DFT results

| Formula | Symmetry | Case | experiment | Method | Remark | Result |
|---|---|---|---|---|---|---|
| wurtzite BP | - | (0001) biaxial strain, ε = -0.5% | unstrained BP (cubic, F-43m): density 2.9 g/cm³ (298 K) | r²SCAN | - | lattice parameter a 3.172 angstrom; unit cell dimension c 5.292 angstrom; mass density 3.010 g/cm3; average nearest-neighbor distance ⟨dNN⟩ 1.949 angstrom; minimum distance from P to its nearest neighbors 1.949 angstrom; longest P bond length in the first coordination shell 1.978 angstrom |
| tetragonal RuCoNiSi6 | I4mm | - | - | PBE | - | lattice parameter a 3.819 angstrom; unit cell dimension c 16.96 angstrom; mass density 5.200 g/cm3; average nearest-neighbor distance ⟨dNN⟩ 2.343 angstrom |
| graphite (C) | P63/mmc | (0001) biaxial strain, ε = -2.4% | unstrained C (graphite, hP4, P63/mmc): a = 2.461, c = 6.709 Å (298 K); unstrained C (hexagonal diamond (lonsdaleite, 2H), P63/mmc): density 3.52 g/cm³ (theoretical density from lattice constants) | rev-vdW-DF2 | - | lattice parameter a 2.406 angstrom; unit cell dimension c 6.605 angstrom; mass density 2.408 g/cm3; average nearest-neighbor distance ⟨dNN⟩ 1.389 angstrom; minimum distance from C to its nearest neighbors 1.389 angstrom; longest C bond length in the first coordination shell 1.389 angstrom |
| B2 CoSi | - | - | CoSi (P213): density 6.56 g/cm³ (300 K) | PBE | - | lattice parameter a 2.785 angstrom; mass density 6.691 g/cm3; average nearest-neighbor distance ⟨dNN⟩ 2.412 angstrom |
| monoclinic SnGeSi2O8 | Pm | under 2.5 GPa | - | PBE | - | lattice parameter a 4.388 angstrom; cell length b 2.882 angstrom; unit cell dimension c 8.950 angstrom; mass density 5.509 g/cm3; average nearest-neighbor distance ⟨dNN⟩ 1.844 angstrom; minimum distance from Ge to its nearest neighbors 1.877 angstrom |
| TiCrS2 | P-3m1 | - | - | PBE | doubtful | lattice parameter a 3.438 angstrom; average nearest-neighbor distance ⟨dNN⟩ 2.477 angstrom |
| 1:2 ordered perovskite Ba3MgNb2O9 | - | under 7.5 GPa | Ba3MgNb2O9 (hexagonal perovskite, P-3m1) at ambient pressure: a = 5.776, c = 7.089 Å (ceramic, 298 K); Ba3MgNb2O9 (perovskite, P-3m1) at ambient pressure: density 6.211 g/cm³ (theoretical density from lattice constants) | r²SCAN | - | lattice parameter a 5.692 angstrom; unit cell dimension c 6.987 angstrom; mass density 6.489 g/cm3; average nearest-neighbor distance ⟨dNN⟩ 2.140 angstrom; minimum distance from O to its nearest neighbors 1.913 angstrom; longest O bond length in the first coordination shell 2.067 angstrom |
| orthorhombic CaHf2O5 | Cmcm | (001) biaxial strain, ε = -1.5% | - | r²SCAN | - | lattice parameter a 3.883 angstrom; cell length b 10.54 angstrom; unit cell dimension c 11.05 angstrom; mass density 7.006 g/cm3; average nearest-neighbor distance ⟨dNN⟩ 2.031 angstrom; minimum distance from Hf to its nearest neighbors 1.955 angstrom |
| orthorhombic CdHg2ZnTe4 | Pmm2 | uniaxial strain ∥ [001]: +1.2% | - | r²SCAN | - | lattice parameter a 4.536 angstrom; cell length b 9.098 angstrom; unit cell dimension c 6.525 angstrom; mass density 6.717 g/cm3; average nearest-neighbor distance ⟨dNN⟩ 2.749 angstrom; minimum distance from Hg to its nearest neighbors 2.840 angstrom |
| rhombohedral Si7C4Ge3 | R3m | - | - | PBE | - | lattice parameter a 3.305 angstrom; unit cell dimension c 62.93 angstrom; mass density 3.870 g/cm3; average nearest-neighbor distance ⟨dNN⟩ 2.012 angstrom; minimum distance from Ge to its nearest neighbors 2.307 angstrom; longest Ge bond length in the first coordination shell 2.420 angstrom |
| orthorhombic TiTaNbRu3 | Amm2 | (010) biaxial strain, ε = -3.6% | - | r²SCAN | - | lattice parameter a 2.953 angstrom; cell length b 4.600 angstrom; unit cell dimension c 13.10 angstrom; mass density 11.67 g/cm3; average nearest-neighbor distance ⟨dNN⟩ 2.599 angstrom; minimum distance from Ti to its nearest neighbors 2.539 angstrom |
| cubic Cs2AgBiCl6 | - | - | a = 10.775 Å (powder X-ray diffraction at room temperature) | r²SCAN | - | lattice parameter a 10.81 angstrom; mass density 4.187 g/cm3; average nearest-neighbor distance ⟨dNN⟩ 2.921 angstrom; minimum distance from Cl to its nearest neighbors 2.695 angstrom; longest Cl bond length in the first coordination shell 2.708 angstrom |
| hexagonal FeGe | - | spin polarization neglected | FeGe (hexagonal, P6/mmm): a = 5.003 Å (X-ray diffraction) | PBE | - | lattice parameter a 4.994 angstrom; unit cell dimension c 3.920 angstrom; mass density 7.559 g/cm3; average nearest-neighbor distance ⟨dNN⟩ 2.444 angstrom |
| monoclinic CuGaW2O8 | P2 | - | - | PBE | - | lattice parameter a 4.668 angstrom; cell length b 5.728 angstrom; unit cell dimension c 4.992 angstrom; mass density 7.825 g/cm3; average nearest-neighbor distance ⟨dNN⟩ 1.903 angstrom; conventional-cell β 90.88 deg |
| Ga2AlPAs2 | P3m1 | -1.2% uniaxial strain along [0001] | - | PBE | - | lattice parameter a 4.014 angstrom; unit cell dimension c 9.682 angstrom; mass density 4.269 g/cm3; average nearest-neighbor distance ⟨dNN⟩ 2.425 angstrom; minimum distance from As to its nearest neighbors 2.457 angstrom; longest As bond length in the first coordination shell 2.468 angstrom |
| monoclinic WMoO6 | P21 | uniaxial strain ∥ [010]: -3% | - | PBEsol | - | lattice parameter a 3.910 angstrom; cell length b 7.362 angstrom; mass density 5.748 g/cm3; average nearest-neighbor distance ⟨dNN⟩ 1.777 angstrom |